First-principles data

MACE-MPA-0+D3(BJ) (machine-learned potential) predicts that double perovskite Ba2MgTeO6 (remark: without LO-TO splitting) has a highest optical phonon frequency at Γ of 685 cm⁻¹. As measured, Ba2MgTeO6 (Fm-3m) has a highest zone-centre phonon of 724 cm⁻¹ (powder, Raman).
HSE12 gives blue gold (AuIn2) an average volume per atom of 24 Å3/atom. In experiments on it, the volume is 22.91 Å³/atom (diffraction).
PBEsol predicts that As1 Bi3 Nb2 Ta2 in #25 has a density of states within about 0.2 eV of the Fermi energy of 0.275 states/eV per atom, a G_Hill of 56.79 GPa, a Young's modulus (Voigt–Reuss–Hill average) of 149.3 GPa, a Poisson's ratio (Hill) of 0.315, a speed of sound (longitudinal, polycrystalline) of 4.134 km/s and a transverse sound velocity v_t of the polycrystalline aggregate of 2.150 km/s.
DD-RSH-CAM predicts that wurtzite CdSe has a computed electronic band gap of 2.0 eV. As measured, it has a band gap of 1.74 eV (300 K).